{"formula": "wurtzite AlP", "sg": "P63mc", "case": "(11-20) surface, 13.5 Å film", "observed": "bulk AlP (zinc blende, F-43m): band gap 2.43 eV (298 K)", "xc": "r²SCAN", "theoretical band gap [eV]": 2.1}
{"formula": "CoAuSi2", "sg": "Pmn21, no. 31", "case": "(100) slab, film thickness 5.2 Å", "xc": "PBEsol", "theoretical band gap [eV]": 0.0}
{"formula": "pyrite-type NiAs2", "sg": "Pa-3", "case": "(001) surface, 11.6 Å film", "observed": "bulk NiAs2 (β, rammelsbergite, marcasite type, Pnnm): band gap 0.05 eV (ceramic, thermal gap, approximate, from data at 400-500 K, resistivity vs temperature)", "xc": "PBE", "theoretical band gap [eV]": 0.0}
{"formula": "HfZrS2Se2", "sg": "Cm, no. 8", "case": "free-standing 2D crystal, layer count 1", "xc": "PBEsol", "theoretical band gap [eV]": 0.5}
{"formula": "In5GaAl2P6As2", "sg": "Cm, no. 8", "xc": "HSE06@PBE", "theoretical band gap [eV]": 1.1}
{"formula": "ZrSSe", "sg": "P-3m1, no. 164", "case": "free-standing 2D crystal, thickness of 4 layers", "observed": "ZrSSe (P-3m1): band gap 1.46 eV (single crystal, n-type, approximate)", "xc": "HSE06", "theoretical band gap [eV]": 1.2}
{"formula": "In2AlP2As", "sg": "P3m1, no. 156", "xc": "HSE06@PBE", "theoretical band gap [eV]": 1.1}
{"formula": "Sn4P4IBr3", "sg": "P1, no. 1", "xc": "PBE0@PBE", "theoretical band gap [eV]": 1.6}
{"formula": "TaSnS2Se2", "sg": "Pm, no. 6", "xc": "r2SCAN+D3(BJ)", "theoretical band gap [eV]": 0.0}
{"formula": "Ga2SeS", "sg": "Pmn21, no. 31", "case": "(100) slab, film thickness 5.6 Å", "xc": "GLLB-SC", "theoretical band gap [eV]": 1.2}
{"formula": "zincblende gallium bismide", "case": "(110) slab, film thickness 6.7 Å", "xc": "RPBE", "theoretical band gap [eV]": 0.0}
{"formula": "t-hafnium dioxide", "case": "(100) slab, film thickness 9.0 Å", "observed": "bulk HfO2 (phase not stated): band gap 6.0 eV", "xc": "PBE", "theoretical band gap [eV]": 3.1}
{"formula": "InSe", "sg": "R3m", "case": "sheet, 1 layer", "observed": "InSe (gamma, layered, R3m): optical gap 1.9 eV (few layers, 2 layers, photoluminescence)", "xc": "HSE06@PBE", "theoretical band gap [eV]": 2.4}
{"formula": "WVC", "sg": "P3m1, no. 156", "xc": "vdW-DF-cx", "theoretical band gap [eV]": 0.0}
{"formula": "HfZrSe2Te2", "case": "free-standing 2D crystal", "xc": "PBE", "theoretical band gap [eV]": 0.0}
{"formula": "MgCd2S3", "sg": "Imm2, no. 44", "case": "(010) slab, film thickness 12.2 Å", "xc": "r²SCAN", "theoretical band gap [eV]": 2.5}
{"formula": "GeSb2SeTe3", "sg": "R3m, no. 160", "case": "free-standing 2D crystal, layer count 1", "xc": "HSE06", "theoretical band gap [eV]": 0.5}
{"formula": "Ba2SnO4 (dibarium stannate)", "sg": "I4/mmm, no. 139", "case": "(001) slab, film thickness 13.4 Å", "xc": "WC", "theoretical band gap [eV]": 2.5}
{"formula": "SnSi2", "sg": "P3m1", "xc": "HSE06", "theoretical band gap [eV]": 0.6}
{"formula": "ringwoodite (dimagnesium silicate)", "observed": "Mg2SiO4 (forsterite, Pnma): band gap 8.8 eV", "xc": "PBE+D3(BJ)", "theoretical band gap [eV]": 5.0}
{"formula": "InBi (indium monobismuthide)", "sg": "P4/nmm, no. 129", "case": "(001) slab, film thickness 4.9 Å", "xc": "PBE", "theoretical band gap [eV]": 0.0}
{"formula": "WPt", "sg": "P4/mmm", "xc": "PBE", "theoretical band gap [eV]": 0.0}
{"formula": "ZrS2", "sg": "P21/c", "observed": "ZrS2 (1T octahedral layered, P-3m1): band gap 1.68 eV", "xc": "HSE06@PBE", "theoretical band gap [eV]": 1.6}
{"formula": "BAs (boron monoarsenide)", "sg": "P63/mmc, no. 194", "case": "free-standing 2D crystal, layer count 1", "observed": "bulk BAs (cubic, F-43m): band gap 1.81 eV", "xc": "HSE06", "theoretical band gap [eV]": 1.2}
{"formula": "MnBi (manganese bismuthide)", "sg": "P63/mmc, no. 194", "case": "(11-20) slab, film thickness 8.4 Å", "observed": "bulk MnBi (low-temperature phase, NiAs type, P63/mmc): band gap 0 eV (metallic, no gap)", "xc": "PBEsol", "theoretical band gap [eV]": 0.0}
{"formula": "IrGa3", "sg": "P42/mnm, no. 136", "xc": "RPBE", "theoretical band gap [eV]": 0.0}
{"formula": "chalcopyrite copper indium selenide", "case": "(110) slab, film thickness 4.2 Å", "observed": "bulk CuInSe2 (chalcopyrite, I-42d): band gap 1.04 eV (single crystal, 300 K, spectroscopic ellipsometry)", "xc": "PBE+D3(BJ)", "theoretical band gap [eV]": 1.4}
{"formula": "Ga3Al2P2As3", "sg": "R3m, no. 160", "case": "(11-20) slab, film thickness 6.0 Å", "xc": "PBE", "theoretical band gap [eV]": 0.4}
{"formula": "Al2AsSb", "sg": "P3m1", "case": "(11-20) surface, 10.4 Å film", "xc": "PBEsol", "theoretical band gap [eV]": 1.0}
{"formula": "Sc2Ge2S5", "sg": "P-3m1, no. 164", "xc": "HSE06", "theoretical band gap [eV]": 1.4}
{"formula": "HfSn3O8", "sg": "C2/m, no. 12", "xc": "HSE06", "theoretical band gap [eV]": 3.7}
{"formula": "K4CdP2", "sg": "R-3m, no. 166", "xc": "B3PW91", "theoretical band gap [eV]": 2.0}